DFT results

* SrPdF₆ (No. 225), (001) in-plane biaxial strain of +1%: HSEsol (remark: without LO-TO splitting) highest optical phonon frequency at Γ 644 cm-1
* zincblende AlP (No. 216): PBEsol (remark: without LO-TO splitting) highest optical phonon frequency at Γ 435 cm-1 [lab value: zone-centre TO phonon 54.5 meV (zincblende)]
* VRu₂Zn (No. 123), uniaxial [110] strain of -0.5%: HSE03 (remark: without LO-TO splitting) highest optical phonon frequency at Γ 296 cm-1
* MnRhPtZn (F-43m): r2SCAN (remark: without LO-TO splitting) highest optical phonon frequency at Γ 233 cm-1
* WPd₃ (No. 139): r2SCAN (remark: without LO-TO splitting) highest optical phonon frequency at Γ 227 cm-1
* MgCd3S3Se (P3m1), +2.4% biaxial strain in the (0001) plane: r2SCAN (remark: without LO-TO splitting) highest optical phonon frequency at Γ 312 cm-1
* full-Heusler MgPd₂Sb: PET-OMAD-S (machine-learned potential) (remark: without LO-TO splitting) highest optical phonon frequency at Γ 233 cm-1
* InAlP₂ (No. 122), (001) in-plane biaxial strain of +1.5%: PET-OMat-S (machine-learned potential) (remark: without LO-TO splitting) highest optical phonon frequency at Γ 417 cm-1
* Ag₄In₃GaO₈ (No. 164): r2SCAN (remark: without LO-TO splitting) highest optical phonon frequency at Γ 658 cm-1
* CaNiC₂ (No. 38): PBEsol (remark: without LO-TO splitting) highest optical phonon frequency at Γ 1511 cm-1
* Ba3Lu2O7 (I4/mmm), at 12 GPa: r2SCAN (remark: without LO-TO splitting) highest optical phonon frequency at Γ 635 cm-1
* In₂SnTeO₈ (No. 65), 4 GPa: MACE-MPA-0+D3(BJ) (machine-learned potential) (remark: without LO-TO splitting) highest optical phonon frequency at Γ 746 cm-1
* Au3SF2 (Immm), +1.6% uniaxial strain along [100]: rVV10 (remark: without LO-TO splitting) highest optical phonon frequency at Γ 299 cm-1
* Ga3BAs4 (P-4m2), on the lattice of Ga3BP4: r2SCAN (remark: without LO-TO splitting) highest optical phonon frequency at Γ 645 cm-1
* B2NP (Pmc21), +3.6% biaxial strain in the (001) plane: PBEsol (remark: without LO-TO splitting) highest optical phonon frequency at Γ 886 cm-1
* Ba₃Sc₂ZrO₉ (No. 164), (11-20) in-plane biaxial strain of +3%: r2SCAN (remark: without LO-TO splitting) highest optical phonon frequency at Γ 676 cm-1
* LaNi₅Al₂ (No. 139): PBEsol (remark: without LO-TO splitting) highest optical phonon frequency at Γ 387 cm-1
* WIr2Si2 (P-3m1): PBEsol (remark: without LO-TO splitting) highest optical phonon frequency at Γ 368 cm-1
* SnGe4 (Imma), +2.4% biaxial strain in the (100) plane: PBEsol (remark: without LO-TO splitting) highest optical phonon frequency at Γ 261 cm-1
* 2H-AgAlO₂, (11-20) in-plane biaxial strain of -0.75%: r2SCAN (remark: without LO-TO splitting) highest optical phonon frequency at Γ 818 cm-1 [lab value: unstrained AgAlO2 (3-layer polytype, R-3m): highest zone-centre phonon 711 cm⁻¹ (powder, Raman)]
* ZrTaNb2 (Fm-3m): PBEsol (remark: without LO-TO splitting) highest optical phonon frequency at Γ 188 cm-1
* Fr₂CsK₃I₆ (No. 12): r2SCAN (remark: without LO-TO splitting) highest optical phonon frequency at Γ 105 cm-1
* Al₄N₃P (No. 6), (001) in-plane biaxial strain of +1.5%: PBEsol (remark: without LO-TO splitting) highest optical phonon frequency at Γ 695 cm-1
* rocksalt TaC, (110) plane strained biaxially by -1.5%, remaining dimensions unchanged: PBEsol (remark: without LO-TO splitting) highest optical phonon frequency at Γ 613 cm-1
* PNO₂F₆ (No. 12): rVV10 (remark: without LO-TO splitting) highest optical phonon frequency at Γ 2307 cm-1
* CaAuAs (P63mc): SevenNet-l3i5 (machine-learned potential) (remark: without LO-TO splitting) highest optical phonon frequency at Γ 163 cm-1
* SrPdH₂ (No. 166), using the BaPdH₂ cell parameters: vdW-DF-cx (remark: without LO-TO splitting) highest optical phonon frequency at Γ 1776 cm-1
* Li2TiI6 (R-3), on the lattice of Li2HfI6: HSE06+D3 (remark: without LO-TO splitting) highest optical phonon frequency at Γ 274 cm-1
* Ca₃Ni₂O₅ (No. 71): PET-OMat-S (machine-learned potential) (remark: without LO-TO splitting) highest optical phonon frequency at Γ 630 cm-1
* MgSnO3 (P21/m), on the lattice of MgGeO3: r2SCAN+D3(BJ) (remark: without LO-TO splitting) highest optical phonon frequency at Γ 839 cm-1
* Cs₄SiGeS₆ (No. 8): r2SCAN (remark: without LO-TO splitting) highest optical phonon frequency at Γ 580 cm-1
* Cu3Ag (P-6m2): EAM (force field) (remark: without LO-TO splitting) highest optical phonon frequency at Γ 239 cm-1